monoclinic Ca₂VN₃ (C2/c, No. 15) | r2SCAN+D3(BJ)-ATM | average electronic part of the relative permittivity: 6.359 | isotropically averaged refractive index n(λ → ∞): 2.522
hexagonal NaSnP (P6₃mc, No. 186) | DFT (PBE) (remark: doubtful) | average electronic part of the relative permittivity: 10.52 | isotropically averaged refractive index n(λ → ∞): 3.243
CsCl-type sodium bromide | DFT (PBEsol) | average electronic part of the relative permittivity: 3.241 | isotropically averaged refractive index n(λ → ∞): 1.800 | birefringence n∥ − n⊥ relative to the optic axis: 0.000; vs experiment: NaBr (Fm-3m): electronic permittivity 2.59, refractive index 1.6412 (at 589.3 nm)
CuAu-ordered GaAlAs₂ (P-4m2, No. 115) | DFT-LDA (remark: doubtful) | average electronic part of the relative permittivity: 11.55